r2SCAN gives Cs2InCrF6 (Fm-3m) a bulk elastic modulus of 41 GPa. r2SCAN predicts that YWPd6 (P4/mmm) has a D_calc of 11.81 g/cc, an energy relative to the most stable decomposition products of 107 meV/atom, a cohesive energy Ec of 4.97 eV/atom and a density of states at the Fermi energy of 0.43 per eV per atom. PBEsol gives BaLa2SnOS (P4/nmm) a D_calc of 5.76 g/cc, an energy relative to the most stable decomposition products of 39 meV/atom and a density of states at the Fermi energy of 0.16 per eV per atom. r2SCAN predicts that a (001) slab of molybdenum(VI) oxide (P2_12_12_1) (on: anion) has a ΔE_H* (anion site) of -1.07 eV. the study of doping limits (r²SCAN+rVV10, against HSE06's band edges) gives ordered MgSe0.5S0.5 (R-3m) a p-type doping limit above the VBM of -0.20 eV and an n-type Fermi-level limit below EC of -0.11 eV. r²SCAN+rVV10 gives Li6Rh4Pt8Ge3Si3 (C2/m) a cell volume per atom of 13 Å^3/atom. r2SCAN predicts that LiCu3SiTe2Se2 (Pnma) has a total magnetic moment per atom of 0.0 Bohr magnetons per atom. HSE06 predicts that CaLa2NiO6 (P2_1/c) has a calculated Eg^dir of 3.33 eV and a calculated SOC-corrected band gap of 3.24 eV. HSE06+D3 predicts that WSiS4 (Pca2_1) has a formation enthalpy of -0.8 eV/atom. r2SCAN predicts that PrRu2Si2 (Fddd) has a bulk elastic modulus of 139 GPa. r²SCAN+rVV10 gives the (130) surface of CsCuSc2Se4 (Cmcm) an E_vac − E_VBM of 4.4 eV. r²SCAN+rVV10 predicts that Cs2Sc6Se6S3 (P-31m) has a cell volume per atom of 26 Å^3/atom. r²SCAN+rVV10 predicts that HfSb2 (I4/mcm) has a cell volume per atom of 24 Å^3/atom. Measurements on HfSb2 (Pnnm) find a volume of 24.00 Å³/atom (diffraction). r2SCAN gives a (001) slab of Ni4TlPb4Bi8 (Pm) (NSP calculation) a γ_surf of 0.1 J/m^2. r2SCAN predicts that ZrVB4 (Pbam) (remark: the magnetic order is undecided) has a largest atom-resolved magnetic moment of 0.24 Bohr magnetons, a Js of 0.00 T, a spin polarization ratio at the Fermi energy (absolute value) of 0.00 % and an energy by which FM order is favored over the best competing order of -1 meV per magnetic atom. r2SCAN predicts that Pt8Pb (P-3m1) (NSP calculation) has a formation enthalpy of 0.0 eV/atom.